## Cd3ZnSe3Te (Pmm2), neutral Zn vacancy, 32-atom cell
DFT-HSE06 results
remark: doubtful: the run may have ended in a false, metastable or unconverged electronic or spin state
calculated widest gap near the Fermi level: 1.435 eV
calculated gap between filled and empty levels: 0.000 eV

## triclinic Ag3Br6Rb (P1), Cl_Br defect (site 2 of 6), with 5.56% chlorine
DFT-HSE06 results
calculated widest gap near the Fermi level: 2.520 eV
calculated gap between filled and empty levels: 0.166 eV

## chalcopyrite CuGaTe2, Hf_Ga defect, 1-in-8 replacement
DFT-HSE06 results
calculated widest gap near the Fermi level: 0.734 eV
calculated gap between filled and empty levels: 0.495 eV
net spin moment of the cell: 1 μB
largest spin moment on one atom: 0.521 μB
measured: undoped CuGaTe2 (chalcopyrite, I-42d): band gap 1.24 eV

## tetragonal Al5N6Sc (P-4m2), V_Sc (q = 0) defect, 48 atoms/cell
DFT-HSE06 results
calculated widest gap near the Fermi level: 1.548 eV
calculated gap between filled and empty levels: 0.000 eV
net spin moment of the cell: 1 μB
largest spin moment on one atom: 0.161 μB

## triclinic Ag2Cs2S3SeZr (P1)
B1WC results
calculated widest gap near the Fermi level: 2.959 eV
calculated gap between filled and empty levels: 2.959 eV

## TlMnAsI6 (P312)
DFT-HSE06 results
calculated widest gap near the Fermi level: 2.300 eV
calculated gap between filled and empty levels: 2.300 eV
largest spin moment on one atom: 4.503 μB

## Ga2S2Se (I41md), Hg substituting for Ga, 1 in 12
HISS results
calculated widest gap near the Fermi level: 2.764 eV
calculated gap between filled and empty levels: 0.500 eV
net spin moment of the cell: 1 μB
largest spin moment on one atom: 0.505 μB

## tetragonal Fe4Si3Ti (P4/mmm), Sn_Si defect (site 1 of 3), 1-in-12 replacement
HISS results
calculated widest gap near the Fermi level: 1.620 eV
calculated gap between filled and empty levels: 1.620 eV

## monoclinic MnNiO6Y2 (C2/m), V_Y (q = 0) defect, 40 atoms/cell
DFT-r2SCAN results
calculated widest gap near the Fermi level: 0.590 eV
calculated gap between filled and empty levels: 0.000 eV
measured: MnNiO6Y2 (P21/c): optical gap 1.68 eV (assuming direct allowed transitions, at an unstated temperature, from a Tauc plot of absorption, on a polycrystal with some impurity phases)

## rhombohedral AsO3Sc (R3m), Ne_i (q = 0) defect, 35 atoms/cell
DD-PBE0 results
calculated widest gap near the Fermi level: 6.374 eV
calculated gap between filled and empty levels: 6.374 eV

## InAl3PAs3 (P3m1)
DFT-HSE06 results
calculated widest gap near the Fermi level: 1.786 eV
calculated gap between filled and empty levels: 1.786 eV

## scheelite LuO4V, Ba_Lu defect, 1-in-4 replacement
DFT-HSE06 results
remark: doubtful: a hybrid seldom loses a moment, so this one has probably kept a false state from its start
calculated widest gap near the Fermi level: 3.854 eV
calculated gap between filled and empty levels: 0.000 eV
net spin moment of the cell: 0.000 μB
largest spin moment on one atom: 0.002 μB
measured: LuO4V (I41/amd): optical gap 3.76 eV (at an unstated temperature, by optical absorption, on a single crystal)